First-principles data

compound; space group; case; method; remark; result; experiment
Zn2HgMgO4; Cm; -; MACE-MPA-0 (machine-learned potential); -; "Voigt–Reuss–Hill shear modulus 29.56 GPa; Young's modulus (Voigt–Reuss–Hill average) 80.61 GPa; Poisson's ratio (Hill) 0.363; polycrystalline P-wave velocity 4.652 km/s; polycrystalline shear wave velocity 2.154 km/s; ΘD (elastic) 302.1 K"; -
Ni2ZnO4; Fd-3m; +3.6% biaxial strain in the (111) plane, other dimensions held; DFT-PBE; doubtful: the average over energy may be far from the value at the Fermi level itself, and can even change the other way; DOS spin polarization near EF 85.92 %; -
PbSi3C4; Pmm2; -; DFT-PBEsol; -; "calculated density 5.900 g/cm^3; mean nearest-neighbour distance 1.929 Å; a-axis lattice constant 3.216 Å; unit cell dimension b 6.487 Å; lattice parameter c 4.580 Å; average distance from the Pb site to its 4 nearest neighbors 2.206 Å"; -
ZnMgO2; P4/mmm; -2.4% uniaxial strain along [110]; DFT-PBE; without LO-TO splitting; top zone-centre optical mode 472 cm-1; -
AlGaP2; Pmm2; -; DFT-PBEsol; -; "calculated density 3.246 g/cm^3; mean nearest-neighbour distance 2.361 Å"; -
SnGeSe4; P-3m1; -1.2% uniaxial strain along [0001]; r²SCAN+D3(BJ); -; theoretical energy band gap 0.25 eV; -
HfCuNaSe3; Pnma; +1.2% uniaxial strain along [001]; DFT-PBEsol; -; cell volume per atom 21.7 Å³ per atom; unstrained HfCuNaSe3 (Pnma): volume = 22.00 Å³/atom (diffraction)
Ge3Si3N8; P-6; -; PET-OMat-S (machine-learned potential); -; cell volume per atom 11.6 Å³ per atom; -
Ti2Zr2CN3; R3m; -; DFT-PBEsol; -; cell volume per atom 10.8 Å³ per atom; -
aluminum antimonide (AlSb); -; -; MACE-MPA-0 (machine-learned potential); without LO-TO splitting; top zone-centre optical mode 275 cm-1; highest zone-centre phonon = 319 cm⁻¹ (infrared reststrahlen reflectivity)
rock-salt lanthanum monotelluride; Fm-3m; -; DFT-PBE; -; incompressibility 55 GPa; bulk modulus = 60.6 GPa
cupric oxide (CuO); P42/mmc; -; DFT-PBE; -; "DOS within ~0.2 eV of EF 0.563 states/eV per atom; average band velocity magnitude at EF 2.915 10⁵ m/s"; -
rhombohedral lanthanum aluminate; R-3c; -; DFT-PBEsol; -; cell volume per atom 10.8 Å³ per atom; volume = 10.85 Å³/atom (diffraction)
Ba2VNbO6; P4/mmm; -; DFT-PBE; doubtful; maximum spin magnetic moment on a single atom 1.350 μB; -
Al3Ga2InP6; Pm; -; HSE06@PBE; -; theoretical energy band gap 2.20 eV; -
GaAl2LuO6; R3; -; MACE-MPA-0 (machine-learned potential); -; "Voigt–Reuss–Hill shear modulus 89.56 GPa; Young's modulus (Voigt–Reuss–Hill average) 232.4 GPa; elastic stiffness constant C11 347.2 GPa; elastic stiffness constant C12 164.3 GPa; elastic stiffness constant C13 107.7 GPa; elastic stiffness constant C33 289.7 GPa"; -
BaSrHf2O6; P4/mmm; -; DFT-PBEsol; doubtful; formation energy -3.39 eV atom⁻¹; -
SiSn; Pm-3m; -; GFN1-xTB (tight binding); -; total energy with respect to the R3m structure -108.3 meV/atom; -
AlGaInSb3; Cm; -; PET-OMat-S+D3(BJ) (machine-learned potential); without LO-TO splitting; top zone-centre optical mode 321 cm-1; -
barium orthostannate (Ba2SnO4); I4/mmm; -; CHGNet 0.3.0 (machine-learned potential); -; incompressibility 91 GPa; -
NiCoFe4; Amm2; +2.25% shear strain between [010] and [100]; DFT-PBEsol; -; "DOS within ~0.2 eV of EF 0.952 states/eV per atom; DOS spin polarization near EF -65.30 %; maximum spin magnetic moment on a single atom 2.709 μB"; -
BiYTe3; R3m; +0.8% biaxial strain in the (0001) plane; PBE+D3(BJ); -; perpendicular strain ε⊥ along the (0001) normal -0.643 %; -
NiCo5HfGe6; Cmm2; at 15 GPa; DFT-r2SCAN; -; maximum distance from Hf to its first-shell neighbors 3.108 Å; -
CoNiGeSi; Pmmm; -; MACE-MPA-0 (machine-learned potential); -; cell volume per atom 11.7 Å³ per atom; -
GaLu3O6; R3; on the lattice of In3GaO6; DFT-HSE06; -; theoretical minimum vertical band gap 5.913 eV; -
HgSiNP; P3m1; -; PET-OMat-S (machine-learned potential); -; lowest Γ-point phonon frequency excluding acoustic modes (imaginary reported as negative) 64.14 cm-1; -
WSeTe; P-6m2; -; HSE06@PBE; -; theoretical minimum vertical band gap 1.085 eV; -
Sc2InGaSe6; R3; +2% biaxial strain in the (0001) plane, other dimensions held; DFT-PBE; -; theoretical energy band gap 0.27 eV; -
GaScN2; R-3m; -; PET-OMAD-S (machine-learned potential); -; formation energy -1.11 eV atom⁻¹; -
MoS2; -; sheet, +0.5% uniaxial strain in its plane, at right angles to a shortest lattice vector; SevenNet-l3i5 (machine-learned potential); without LO-TO splitting; top zone-centre optical mode 467 cm-1; -
HfTi2O5; Cm; -2.4% biaxial strain in the (001) plane; DFT-PBEsol; -; "a-axis lattice constant 9.574 Å; unit cell dimension b 3.858 Å; lattice parameter c 9.737 Å; calculated density 6.548 g/cm^3; mean nearest-neighbour distance 1.939 Å; shortest O nearest-neighbour distance 1.840 Å"; -
Al4Te2SeS; P3m1; -3% biaxial strain in the (0001) plane; r²SCAN+D4; -; "E(ε) − E(0) 18.00 meV/atom; average of the two in-plane principal stresses (tension taken as positive) -3.670 GPa"; -